First-principles data

| Compound | Space group | Case | Functional | Remark | Result | lab value |
|---|---|---|---|---|---|---|
| platinum(IV) sulfide | - | atomically thin sheet | DFT (LDA) | - | electron affinity (EA) 4.76 eV | - |
| ZrCoGe2Si2 | C2 | - | r2SCAN+rVV10 | - | D(E) averaged from about 0.2 eV below to about 0.2 eV above EF 0.586 states/eV per atom | - |
| MnRh3B2C2 | P-6m2 | +2.4% uniaxial strain along [0001] | DFT (LDA) | - | D(E) averaged from about 0.2 eV below to about 0.2 eV above EF 0.287 states/eV per atom; strain energy Es 1.664 meV atom⁻¹; stress along the uniaxial loading direction (positive for tension) 2.563 GPa | - |
| lithium hexafluoroplatinate(IV) | P42/mnm | +3% biaxial strain in the (001) plane | mBJ | doubtful | electron effective mass m* 3.30 mₑ | - |
| ordered Si2.5Ge0.5N4 | Pm | +3% biaxial strain in the (001) plane | DFT-PBE | - | theoretical smallest valence-to-conduction band gap at the same k-point 3.713 eV | - |
| Fe2PtPd | P4/mmm | - | MACE-MPA-0 (machine-learned potential) | - | elastic tensor component C44 99.95 GPa; polycrystalline Poisson's ratio ν (Hill average) 0.313; longitudinal sound speed in the polycrystalline material 4.890 km/s; polycrystalline transverse sound velocity 2.551 km/s; ΘD (elastic) 352.2 K | - |
| Ta2VN3 | P-6 | -2.25% biaxial strain in the (0001) plane, other dimensions held | DFT-PBE | - | theoretical bandgap 0.00 eV | - |
| Mn2Ni4HgSi | R-3m | - | DFT-PBEsol | - | formation enthalpy -0.16 eV atom⁻¹ | - |
| ordered Mg0.25Zn0.75S | P3m1 | +3% biaxial strain in the (0001) plane, other dimensions held | HSEsol | - | theoretical smallest valence-to-conduction band gap at the same k-point 3.229 eV | Mg0.25Zn0.75S (alloy, P63mc): band gap = 3.95 eV (film, 300 K, optical transmission) |
| Sr3InNbO7 | I4mm | - | SevenNet-l3i5 (machine-learned potential) | - | formation enthalpy -2.53 eV atom⁻¹ | - |
| ordered Hf0.75Zr0.25N | Pm-3m | - | SevenNet-l3i5 (machine-learned potential) | - | lowest q = 0 optical phonon frequency ν_opt (minus sign if imaginary) 117.3 cm^-1 | - |
| SnSi2O6 | C222 | at 2 GPa | DFT (LDA) | - | electron effective mass m* 0.62 mₑ | - |
| copper gallium oxide | P4mm | - | DFT (LDA) | doubtful: it includes the strain energy of another functional's geometry | formation enthalpy -0.94 eV atom⁻¹ | - |
| Nb3MoCrN5 | P3m1 | at 3 GPa | DFT-PBEsol | - | relative change in volume ΔV/V0 -0.854 % | - |
| InAlS3 | P63/mmc | - | SevenNet-0 (machine-learned potential) | without LO-TO splitting | highest Γ-point phonon frequency 388 cm^-1 | - |
| antimony sulfide iodide | P21/m | -1.5% uniaxial strain along [100] | HSE06@PBE | doubtful: the cells may differ in a second way, such as a distortion that only some of them made, so their differences needn't come from the stated change | theoretical bandgap 1.95 eV | unstrained SbSI (phase not stated): optical gap = 1.88 eV (single crystal, light polarized parallel to spontaneous polarization, optical absorption) |